- PbMgS2 (space group R3m), at 2 GPa: HSE06@PBE calculated VBM–CBM gap 1.63 eV
- InAl7N8 (space group P3m1), +2% biaxial strain in the (10-10) plane: revPBE calculated VBM–CBM gap 1.37 eV
- ordered Mg0.25Cd0.25Zn0.5S (space group P3m1), +3% uniaxial strain along [0001]: PBEsol cell parameter a 3.879 Å, c-axis lattice parameter 13.27 Å, density ρ 3.799 g/cm^3, average nearest-neighbor distance 2.376 Å, shortest S–X distance (X in the first shell) 2.337 Å, maximum distance from S to its first-shell neighbors 2.538 Å
- TlInSe3 (space group R3m): PBE calculated VBM–CBM gap 0.00 eV
- ordered Hg0.5Cd0.5Se0.5Te0.5 (space group R3m): PBEsol E_f -0.21 eV/atom
- PbSi5C6 (space group P3m1), -3.6% biaxial strain in the (0001) plane: HSE06 calculated Eg (direct) 0.700 eV
- ordered Mg0.5Zn0.5O (space group P3m1), +1% biaxial strain in the (0001) plane: GW (G₀W₀@PBE) calculated Eg (direct) 3.538 eV [measured: Mg0.5Zn0.5O (alloy, P63mc): band gap 4.5 eV (film)]
- CoPt3GeSi3 (space group Pm): MACE-MPA-0 (machine-learned potential) atomic volume 14.7 Å3/atom
- In2Ga2SiO8 (space group C2/m): PBE (remark: doubtful: it includes the strain energy of another functional's geometry) E_f -1.78 eV/atom
- rock salt InTe: PBE+D3(BJ) N(E) within ~0.2 eV of EF 0.463 states/eV per atom, ⟨vF⟩ 9.960 10⁵ m/s
- ordered Hf0.25Zr0.75O2 (space group P-4m2), +1.5% biaxial strain in the (001) plane, other dimensions held: HSE06@PBE calculated VBM–CBM gap 5.89 eV
- LiBi (space group P4/mmm), at 1 GPa: PBE ⟨vF⟩ 14.07 10⁵ m/s
- CoNiSi2 (space group P4/mmm), -3.6% biaxial strain in the (100) plane, other dimensions held: PET-OMat-S (machine-learned potential) strain energy 39.33 meV atom⁻¹, mean biaxial stress (tension positive) -17.54 GPa
- ordered Hf0.5Ti0.5Si2 (space group Amm2): LDA (remark: doubtful: it includes the strain energy of another functional's geometry) E_f -0.68 eV/atom
- SnPI (space group Cm), +2.25% shear strain between [010] and [001]: LDA (remark: doubtful) electron band mass 0.24 m0
- AlB3N2Sb2 (space group P3m1): PBEsol E_f 0.23 eV/atom
- gaspéite (NiCO3): LAK (remark: doubtful) hole effective mass (harmonic mean over directions) 3.437 m0
- PdNiPb (space group P4/nmm): SevenNet-0 (machine-learned potential) (remark: without LO-TO splitting) highest Γ-point phonon frequency 181 cm^-1
- WMoO6 (space group P4/n): vdW-DF-cx (remark: doubtful) hole effective mass (harmonic mean over directions) 1.822 m0
- LaAlSc2O6 (space group P4/mmm): SevenNet-0 (machine-learned potential) (remark: without LO-TO splitting) highest Γ-point phonon frequency 672 cm^-1
- ordered ZnSe0.5Te0.5 (space group P3m1): Stillinger-Weber (force field) elastic stiffness constant C44 28.30 GPa
- Ta2O5 (space group C2/m): SevenNet-0 (machine-learned potential) (remark: doubtful: it relaxed to a cell whose proportions differ from the given one's by over 8%) atomic volume 18.9 Å3/atom [measured: Ta2O5 (Pmmm): volume 12.73 Å³/atom (diffraction)]
- Li6ZnS4 (space group P63mc): PBEsol electron band mass 0.35 m0
- MgCd2Te3 (space group P3m1): PBEsol atomic volume 33.9 Å3/atom